Within DFT-PBE, a substitutional nitrogen impurity at the oxygen site (N_O) (next to 1 Fe) in Ruddlesden–Popper Sr₂FeO₃F (8.33% N doping) is found to have a total spin moment per cell of 15.84 Bohr magnetons and a maximum site-projected spin moment of 3.588 Bohr magnetons. HfSi₃O₈ (#3) was studied in DFT-HSE06, where its theoretical widest band gap in the vicinity of the Fermi level equals 6.482 eV and its theoretical occupied-unoccupied gap equals 6.482 eV. Within DFT-PBE, a substitutional tantalum impurity at the hafnium site (Ta_Hf) in hafnium zirconium carbide HfZrC (#31) (1 out of 8) (remark: doubtful: it includes the strain energy of another functional's geometry) is found to have an energy of substitution of 0.17 eV. a M'-yttrium tantalate(010) slab (#13) (16.3 Å slab) was studied in DFT (LDA) (remark: doubtful: it includes the strain energy of another functional's geometry), where its surface formation energy equals 1.03 J/m2. BP (Imm2) (under -1.2% of biaxial strain in the (110) plane) was studied in DFT-HSE06, where its theoretical widest band gap in the vicinity of the Fermi level equals 1.810 eV and its theoretical occupied-unoccupied gap equals 1.810 eV. In experiments on unstrained BP (zinc blende, F-43m), the band gap is 2.0 eV. The (010) facet of platinum germanide Pt₃Ge (#12) (3.9 Å slab) was studied in DFT-PBEsol, where its theoretical band gap equals 0.00 eV. The (10-10) surface of AuCuSn2 (P-3m1) (7.3 Å film) was studied in DFT-PBEsol, where its WF equals 4.25 eV. Within DFT-PBEsol, the (11-20) surface of AuInTe2 (P3m1) (9.1 Å film) is found to have an ionization energy of 5.10 eV. Neutral interstitial hydrogen (Hᵢ) in phenacite-type germanium nitride (28-atom simulation cell, N-rich chemical potentials) was studied in DFT-PBE, where its energy of formation equals 1.50 eV. A neutral Al vacancy in Ga2Al2SiO8 (C2/m) (26-atom cell) was studied in PBE+D3, where its theoretical widest band gap in the vicinity of the Fermi level equals 3.461 eV and its theoretical occupied-unoccupied gap equals 0.000 eV. The (100) facet of lithium beryllium arsenide LiBeAs (#129) (11.3 Å slab) was studied in DFT-PBE, where its ionization energy equals 4.18 eV. A two-dimensional (2D) nanosheet of Al₆Se₅S was studied in DFT-PBE, where its ionization energy equals 5.95 eV. Within SevenNet-0 (machine-learned potential), the silver thallium telluride AgTlTe (#62) is found to have a mean atomic volume of 29.0 Å³/atom. When AgTlTe (Pnma) is measured, the volume is 27.44 Å³/atom (diffraction). A sheet of SnBiSbTe4 was studied in DFT-PBE, where its a-axis lattice constant equals 4.412 Å and its vertical distance between the top and bottom atoms equals 11.22 Å. Zr₄CN₃ (#12) was studied in DFT-PBEsol, where its Voigt–Reuss–Hill shear modulus equals 155.2 GPa, its Young's modulus E in the Hill approximation equals 386.7 GPa and its Voigt-Reuss-Hill Poisson ratio ν_VRH equals 0.246. Within DFT-PBEsol, a neutral native silver interstitial (Agᵢ) in Ag-Al compound AgAl (#166) (32-atom simulation cell) is found to have a largest displacement of a host atom of 0.571 Å. A substitutional cesium impurity at the barium site (Cs_Ba) in Ba₂Ag₂PBi (#187) (25% Cs doping) was studied in DFT-PBEsol, where its electronic DOS in a window of about ±0.4 eV centered on the Fermi energy equals 0.206 states/eV per atom. Within DFT (LDA), a two-dimensional (2D) nanosheet of MoSTe (#164) (number of layers: 2) is found to have a theoretical direct gap Eg,dir of 1.440 eV. A (111) thin film of Cu-Ni compound CuNi₃ (thickness ~8 Å, Co replacing the outermost Cu atoms) was studied in DFT-r2SCAN, where its magnetization M equals 0.77 μ_B/atom. Within DFT (LDA), Ba₂Fe₄P₃Br₃ (#38) is found to have a magnetization M of 0.81 μ_B/atom. A two-dimensional (2D) nanosheet of cadmium manganese chloride CdMnCl₄ (#12) (1L) was studied in rev-vdW-DF2 (remark: doubtful), where its effective mass of electrons equals 1.16 m_e. the aluminum gallium nitride AlGa₃N₄ (#215) was studied in r2SCAN+D3(BJ), where its mean atomic volume equals 11.1 Å³/atom. Ga₂AlSbAs₂ (#5) was studied in DFT (LDA), where its formation energy from the elements equals -0.30 eV atom⁻¹. Within DFT-r2SCAN, the (001) facet of diiron arsenide (Fe₂As) (#129) (11.6 Å slab) is found to have an electronic DOS in a window of about ±0.2 eV centered on the Fermi energy of 0.645 states/eV per atom, a DOS spin polarization near EF of -16.29 % and a maximum site-projected spin moment of 2.747 Bohr magnetons.